1. CuSO₄ (space group Pban): r2SCAN+rVV10 volume 11.4 Å³ per atom [observed: CuSO4 (Pnma): volume 11.30 Å³/atom (diffraction)]
2. Nb₂Cr₄Ga₃C₃ (niobium chromium gallium carbide) (space group C2/c): r2SCAN volume 12.2 Å³ per atom
3. La₂Cu₃Ge (lanthanum copper germanide) (space group Fmmm): r2SCAN volume 21.5 Å³ per atom
4. Sc₂NiPt₉ intermetallic (space group P4/mmm): r2SCAN volume 15.3 Å³ per atom
5. Pd₂Cu₃Zn₃ intermetallic (space group Pmmm): r2SCAN volume 13.0 Å³ per atom
6. Ba2BiNpO6 (space group C2/m): r2SCAN volume 17.0 Å³ per atom
7. CeNiGe (cerium nickel germanide) (space group P6₃/mmc): r2SCAN volume 19.3 Å³ per atom [observed: CeNiGe (Pnma): volume 18.83 Å³/atom (diffraction)]
8. Y₃Cu₄Ge₂ (yttrium copper germanide) (space group P6̄2m): r2SCAN volume 18.3 Å³ per atom
9. Cr₃Co₁₃ intermetallic (space group Amm2): r2SCAN volume 11.2 Å³ per atom
10. C₁₆H₁₈ClNO₂S (space group P1̄): r2SCAN+rVV10 volume 9.6 Å³ per atom
11. TaNbMn intermetallic (space group I4mm): r2SCAN volume 15.5 Å³ per atom
12. VTe₃ (vanadium telluride) (space group P2₁/c): r2SCAN+rVV10 volume 28.6 Å³ per atom
13. PbHgS2 (space group R-3m): r2SCAN+rVV10 volume 32.0 Å³ per atom
14. Co₃TeO₈ (space group P2/c): r2SCAN+U+rVV10 volume 10.6 Å³ per atom
15. Cs5AsP4S12 (space group P42/m): r2SCAN+rVV10 volume 29.6 Å³ per atom [observed: volume 30.63 Å³/atom (293 K, diffraction)]
16. K₄Cu₃CdF₁₂ (potassium copper cadmium fluoride) (space group Im3̄m): r2SCAN+U volume 13.9 Å³ per atom